L12 TiAl3 (Pm-3m), -1.5% biaxial strain in the (001) plane | WC | atomic volume: 15.1 A^3/atom
CaAs (P-62m) | PET-MAD-S 1.6 (machine-learned potential) | atomic volume: 26.5 A^3/atom; vs measured: volume = 26.39 Å³/atom (diffraction)
Nb11W (Immm) | HSE | atomic volume: 17.6 A^3/atom
Ag2AuSb4 (C2/m), +1% biaxial strain in the (001) plane | r²SCAN | atomic volume: 25.1 A^3/atom